First-principles data

crystal & space group & case & theory & remark & vacuum work function [eV] & measured \\
\hline
TiMoSi4 (titanium molybdenum silicide) & F222 & (110)-oriented surface, 6.1 Å film & PBEsol & - & 4.15 & - \\
cubic trisodium bismuthide & - & (110)-oriented surface, 13.4 Å film & PBEsol & - & 3.48 & - \\
FeNiB2 & P21/m & (010) surface, 9.0 Å film & PBEsol & doubtful & 5.31 & - \\
SrCu2N2 (strontium copper nitride) & P2/m & (110)-oriented surface, 5.0 Å film & PBE & - & 2.60 & - \\
Co-Fe compound CoFe & Cmmm & (100)-oriented surface, 4.2 Å film & PBEsol & - & 4.06 & - \\
Ta (elemental tantalum) & - & film with its surfaces parallel to the (001) planes, about 10 Å thick, with Au for the outermost Ta & PBE & - & 4.96 & - \\
Ni-Hg-Cd-Pb compound NiHg2CdPb2 & R-3m & (11-20)-oriented surface, 4.6 Å film & PBE & - & 3.65 & - \\
Al-Cu compound AlCu & P2_1/m & (010)-oriented surface, 6.8 Å film & PBEsol & - & 4.22 & - \\
2H-tantalum disulphide & - & freestanding sheet, 3 layers & optB88-vdW & - & 6.21 & TaS2 (P63/mmc): work function = 5.6 eV \\
FeCo2Pd2 & C2/m & (001) surface, 10.4 Å film & PBEsol & - & 4.83 & - \\
W3Ge2Si4 & Fmm2 & (010)-oriented surface, 13.8 Å film & PBE & - & 4.30 & - \\
Ge2Sb2Te5 & Cm & (010) surface, 9.0 Å film & vdW-DF-cx & - & 4.70 & Ge2Sb2Te5 (metastable rock salt, Fm-3m): work function = 5.1 eV (film, (111) face, laser photoemission) \\
SrHg & Pm-3m & (110) surface, 5.7 Å film & PBE & - & 2.74 & - \\
TiSn4S10 (titanium tin sulfide) & - & chlorine-for-sulfur substitution (site 1 of 5) in a sheet, 5% Cl & PBEsol & - & 5.55 & - \\
hcp aluminium & P6_3/mmc & (11-20)-oriented surface, 9.9 Å film & LDA & - & 4.11 & Al (Fm-3m): work function = 4.24 eV (298 K, contact potential difference) \\
NiAs-type CrTe & P63/mmc & (11-20) surface, 6.1 Å film & r²SCAN & - & 4.34 & - \\
VO2 (vanadium(IV) oxide) & - & film with its surfaces parallel to the (100) planes, about 11 Å thick & r²SCAN & - & 5.76 & - \\
PdNiGeSi & P21/m & (001) surface, 12.0 Å film & LDA & - & 4.81 & - \\
Hf-Ga compound HfGa & P-6m2 & (11-20)-oriented surface, 10.9 Å film & PBEsol & - & 3.34 & - \\
TiBr3 (titanium(III) bromide) & - & freestanding sheet & revPBE & - & 4.65 & - \\
cubic strontium disilicide & - & (001)-oriented surface, 8.1 Å film & r²SCAN & doubtful & 3.52 & - \\
W2AlN & P63/mmc & (10-10) surface, 12.3 Å film & PBEsol & - & 4.28 & - \\
ScCu2N2I & P-6m2 & (11-20)-oriented surface, 6.5 Å film & LDA & - & 4.83 & - \\
WMoC2 (tungsten molybdenum carbide) & P-3m1 & (10-10)-oriented surface, 5.1 Å film & PBE & - & 4.59 & - \\
CrB-type CaSi & Cmcm & (100) surface, 4.5 Å film & PBEsol & - & 3.12 & - \\
rock salt yttrium monosulphide & - & (001)-oriented surface, 5.5 Å film & LDA & - & 3.00 & - \\
PdTe2 (palladium ditelluride) & - & film with its surfaces parallel to the (10-10) planes, about 10 Å thick & vdW-DF-cx & - & 4.96 & - \\
Zr-Ir-Au-Sn compound Zr2IrAuSn2 & R3m & (11-20)-oriented surface, 6.8 Å film & PBEsol & - & 4.31 & - \\
Pd2SnGe & Pmn21 & (100) surface, 3.6 Å film & LDA & - & 4.65 & - \\
PbSi2Ge3 & Imm2 & (010) surface, 6.1 Å film & PBEsol & - & 4.78 & - \\
TaNb2N3 (tantalum niobium nitride) & Cm & (010)-oriented surface, 4.4 Å film & PBE & - & 4.01 & - \\
La-Bi compound La2Bi & I4/mmm & (100)-oriented surface, 6.9 Å film & PBEsol & - & 2.88 & - \\